PBE gives Cu2InAlO4 [C2/m] a lattice parameter along the a axis of 11.65 Å, a unit-cell parameter b of 3.097 Å, a length of lattice vector c of 5.490 Å, a density of 5.640 g/cm3, an average nearest-neighbor distance of 1.912 Å and a cell angle beta (conventional cell) of 98.23 °.

LDA gives Hg8SeS3Te4 [P3m1] a ΔHf of -0.1 eV per atom.

vdW-DF gives a Sb atom occupying a Se lattice site in HfSeTe [P3m1] (1-in-9 replacement) (remark: doubtful: it includes the strain energy of another functional's geometry) an energy of substitution of 2.4 eV.

MACE-MPA-0 (machine-learned potential) predicts that a neutral H interstitial in M'-YTaO4 [P2/c] (24-atom cell, from the pure elements) has an energy of formation of 0.5 eV.

HSE06@PBE gives neutral antisite Si on the Ge sublattice in ordered Ge1.5Si1.5N4 [P-6] (supercell size: 28 atoms) a calculated largest energy gap near the Fermi level of 4.438 eV and a calculated highest occupied to lowest unoccupied eigenvalue gap of 4.438 eV.

PW91 gives the (11-20) face of W6Mo [R-3] (11.9 Å thin film) an average DOS within approximately ±0.2 eV of the Fermi level of 0.667 states/eV per atom.

PBE+D3(BJ) gives the (11-20) face of calcium subnitride [R-3m] (9.0 Å thin film) an E_vac − EF of 2.3 eV. Experiment gives Ca2N (R-3m) a work function of 3.5 eV (photoemission).

PBE gives Ca2Pd3AuSi4 [C222] an average volume per atom of 18 A^3/atom.